First-principles data

When MnS2 (No. 205) is calculated with PBEsol, the average volume per atom is 13.4 A^3/atom.

When Y2Sc2AlInN6 (No. 5) is calculated with PBEsol, the average volume per atom is 12.2 A^3/atom.

We ran PBEsol on MgO (No. 216) and found that its average volume per atom is 12.0 A^3/atom. As measured, MgO (Fm-3m) has a volume of 9.31 Å³/atom (296 K, diffraction).

We ran SevenNet-0+D3(BJ) (machine-learned potential) on BaSrTi2O6 (No. 160) and found that its average volume per atom is 12.6 A^3/atom.

We ran PBE on Mg2Si (No. 225) and found that its average volume per atom is 21.4 A^3/atom. Experiment gives it a volume of 21.34 Å³/atom (diffraction).

When Se3S (No. 229) is calculated with MACE-MPA-0 (machine-learned potential), the average volume per atom is 22.0 A^3/atom.

When PdNiBiSb (No. 156) is calculated with PET-OMat-S (machine-learned potential), the average volume per atom is 20.4 A^3/atom.

When HgZnSeTe (No. 160) is calculated with Stillinger-Weber (force field), the average volume per atom is 27.7 A^3/atom.

We ran PET-OMat-S (machine-learned potential) on ThCoAu (No. 194) and found that its average volume per atom is 21.2 A^3/atom.

We ran PBEsol on Ca4Si5Ge3 (No. 160) and found that its average volume per atom is 22.6 A^3/atom.

We ran PBE+D3(BJ) on HfZr2Se6 (P-31m) and found that its average volume per atom is 24.2 A^3/atom.

We ran PBEsol on Mg3ZnO4 (No. 123) and found that its average volume per atom is 9.5 A^3/atom.

We ran EAM (force field) on gamma-TiAl (P4/mmm) and found that its average volume per atom is 16.7 A^3/atom.

When InGaAl3As5 (Cm) is calculated with SevenNet-l3i5 (machine-learned potential), the average volume per atom is 24.8 A^3/atom.

We ran PET-OMAD-S (machine-learned potential) on Si3Ge2C3 (No. 42) and found that its average volume per atom is 13.2 A^3/atom.

We ran PBEsol+D3 on In2SeS (Pmn21) and found that its average volume per atom is 24.0 A^3/atom.

When BiSbS3 (R3m) is calculated with PET-OMat-S+D3(BJ) (machine-learned potential), the average volume per atom is 24.7 A^3/atom.

When Zr2TaTiSi8 (No. 21) is calculated with PET-OMat-S (machine-learned potential), the average volume per atom is 15.6 A^3/atom.

We ran PET-OMat-S (machine-learned potential) on Ta2WCo9 (No. 160) and found that its average volume per atom is 11.8 A^3/atom.

When MnVO3 (No. 161) is calculated with r2SCAN, the average volume per atom is 10.2 A^3/atom.

We ran PBEsol on HfTiO4 (No. 13) and found that its average volume per atom is 12.6 A^3/atom.

When Mo4GaSe8 (No. 216) is calculated with PBEsol, the average volume per atom is 19.9 A^3/atom. In the lab, Mo4GaSe8 (F-43m) shows a volume of 20.42 Å³/atom (300 K, diffraction).

When MgCd2S3 (No. 31) is calculated with PBEsol, the average volume per atom is 23.9 A^3/atom.

We ran PBE on VNbO5 (No. 26) and found that its average volume per atom is 16.1 A^3/atom.

When ZrRuN2 (No. 166) is calculated with CHGNet 0.3.0 (machine-learned potential), the average volume per atom is 11.2 A^3/atom.

When ScAl2Ga3As6 (P31m) is calculated with r2SCAN, the average volume per atom is 23.8 A^3/atom.

We ran PET-OMAD-S+D3(BJ) (machine-learned potential) on AsPI6 (No. 146) and found that its average volume per atom is 31.8 A^3/atom.

When ZrTiN2 (No. 123) is calculated with PET-MAD-S 1.6 (machine-learned potential), the average volume per atom is 11.0 A^3/atom.

We ran LDA on TiO2 (No. 139) and found that its average volume per atom is 11.5 A^3/atom. In experiments on TiO2 (P42/mnm), the volume is 10.38 Å³/atom (diffraction).

We ran Stillinger-Weber (force field) on Cd3Zn2SeTe4 (F222) and found that its average volume per atom is 30.4 A^3/atom.

When fluorite-type PtSn2 (No. 225) is calculated with LDA, the average volume per atom is 22.0 A^3/atom. As measured, it has a volume of 22.19 Å³/atom (diffraction).

When CoPtNi (P3m1) is calculated with PBEsol, the average volume per atom is 12.3 A^3/atom.